Computed values

ordered Sn$_{0.4}$Ge$_{0.6}$ (R$\bar{3}$m) | GGA-PBEsol (remark: without LO-TO splitting) | maximum zone-center phonon frequency (no LO-TO splitting): 259 cm^-1
AgCuIn (I4mm), -4.5% biaxial strain in the (100) plane | r²SCAN | lowest Γ-point phonon frequency excluding acoustic modes (imaginary reported as negative): 99.81 cm^-1
Al$_3$As$_2$Sb (P3m1) | DFT-LDA | compression modulus: 67 GPa
BaCaGe$_2$O$_6$ (Fm$\bar{3}$m), with the lattice vectors of BaSrGe$_2$O$_6$ | HSE | computed min. direct gap: 1.495 eV
B2 PtAl (Pm-3m) | PET-OMat-S (machine-learned potential) | cell volume per atom: 15 Å³/atom
La$_2$Au (P$\bar{3}$m1) | r²SCAN (remark: without LO-TO splitting) | maximum zone-center phonon frequency (no LO-TO splitting): 102 cm^-1
CaLaIr (I4mm) | GGA-PBEsol | compression modulus: 40 GPa
Ti$_2$Rh$_2$Co$_3$Ni (Fmmm), uniaxial strain ∥ [001]: +1.2% | r²SCAN | computed E$_{gap}$: 0.0 eV
LaAuS$_2$ (P2$_1$/m), under uniaxial strain of +3.6% in the [100] direction, other dimensions fixed | GGA-PBEsol | energy relative to the unstrained structure: 7.208 meV per atom | stress along the uniaxial loading direction (positive for tension): 2.076 GPa
CaS$_2$O$_6$ (R3) | rVV10 | compression modulus: 13 GPa
RuNi2Cu (P-6m2), +0.5% biaxial strain in the (11-20) plane | HSE03 | computed E$_{gap}$: 0.0 eV
Pd$_2$Si (Fm$\bar{3}$m) | optB86b-vdW | cell volume per atom: 15 Å³/atom [expt.: Pd2Si (P-62m): volume 13.94 Å³/atom (diffraction)]
SnAu$_2$Sb (Pm) | r²SCAN | enthalpy of formation: -0.1 eV/atom
AlY4Ga3 (P4/mmm) | PET-OMat-S (machine-learned potential) | C44: 57.51 GPa | Poisson's ratio (Voigt–Reuss–Hill average): 0.314 | isotropic aggregate V$_P$: 4.363 km s⁻¹ | isotropic aggregate V$_S$: 2.274 km s⁻¹ | Θ$_D$ (elastic): 266.4 K
Cd$_2$Zn$_2$S$_3$Te (R3m), -3% isotropic strain within the (0001) plane | MACE-MPA-0 (machine-learned potential) | energy relative to the unstrained structure: 11.52 meV per atom | mean biaxial stress (tension positive): -2.509 GPa
rocksalt GaN (Fm$\bar{3}$m) | r²SCAN | compression modulus: 245 GPa [expt.: bulk modulus 208 GPa (rock salt, high-pressure phase, bulk sample, high-pressure X-ray diffraction)]